Computed values

Crystal & Space group & System & Functional & Remark & Result & experimental value \\
\hline
Ba$_2$RuNbO$_6$ & P4/mmm, No. 123 & P4/mmm chemical order, 67% hetero-pairs & PBEsol & - & magnetic moment 0.06 μ_B/atom & - \\
FrKNaBi & P$\bar{3}$m1, No. 164 & - & r²SCAN & doubtful: the gap is so narrow that the bands may be inverted & CBM effective mass 0.08 m_e & - \\
CuH4WNTe4 & I-4 & - & LDA & - & CBM effective mass 0.58 m_e & - \\
TiO$_2$ & I4$_1$/amd, No. 141 & - & PBEsol & - & volume per atom 24.3 Å3/atom & TiO2 (P42/mnm): volume = 10.41 Å³/atom (diffraction) \\
Sc$_4$Pd$_3$ & R$\bar{3}$m, No. 166 & - & PBEsol & - & minimum optical phonon frequency ω$_{min}$ at the Γ point (imaginary modes negative) 83.46 cm-1 & - \\
Ir$_2$Ta & Pnma, No. 62 & - & SevenNet-0 (machine-learned potential) & - & minimum optical phonon frequency ω$_{min}$ at the Γ point (imaginary modes negative) 44.32 cm-1 & - \\
HgSnSeTe & P4/mmm, No. 123 & - & LDA & doubtful: it includes the strain energy of another functional's geometry & formation energy -0.23 eV/atom & - \\
Ba2GeS3 & C2/c & - & rSCAN & doubtful & refractive index at 193 nm 1.853 & - \\
RbReF$_6$ & Fm$\bar{3}$m, No. 225 & - & SevenNet-0 (machine-learned potential) & - & VRH shear modulus G 2.70 GPa; modulus of elasticity (Hill average) 7.57 GPa; elastic stiffness coefficient c$_{11}$ 27.17 GPa; elastic stiffness coefficient c$_{12}$ 6.14 GPa; elastic stiffness coefficient c$_{44}$ 0.54 GPa; Poisson's ratio from the Hill-averaged bulk and shear moduli 0.404 & - \\
Pt$_3$CuNiAl$_3$ & I4mm, No. 107 & (100) biaxial strain, ε = -2% & PBEsol & - & volume per atom 13.6 Å3/atom & - \\
ordered Ba$_{0.5}$Ca$_{0.5}$Ta$_{0.5}$Nb$_{0.5}$O$_3$ & F$\bar{4}$3m, No. 216 & [001] axis strained uniaxially by +2% & optB88-vdW & - & electronic DOS in a window of about ±0.2 eV centered on the Fermi energy 0.287 states/eV per atom; strain energy per atom 4.762 meV per atom; σ$_{uniaxial}$ (tensile > 0) 5.670 GPa & - \\
ordered Ta$_{0.5}$Nb$_{0.5}$C & P2/m, No. 10 & chemically ordered, P4/mmm & optB88-vdW & - & calculated band gap 0.00 eV & - \\
In$_5$GaNAs$_5$ & Cm, No. 8 & - & r²SCAN & - & volume per atom 25.0 Å3/atom & - \\
Cd$_4$Cu$_2$S$_5$O & C2/m, No. 12 & 2.5 GPa & PBEsol & - & cell parameter a 5.475 Å; b 13.97 Å; unit cell dimension c 5.472 Å; crystal density 6.060 g/cm^3; average nearest-neighbour interatomic distance 2.293 Å; shortest S nearest-neighbour distance 2.264 Å & - \\
Mn2CrGaO6 & R3 & - & vdW-DF-C09 & - & largest single-site spin moment (m$_{max}$) 3.865 μB & - \\
ordered HgMnSe$_{0.5}$Te$_{1.5}$ & P3m1, No. 156 & - & PET-OMat-S (machine-learned potential) & - & bulk modulus 36 GPa & - \\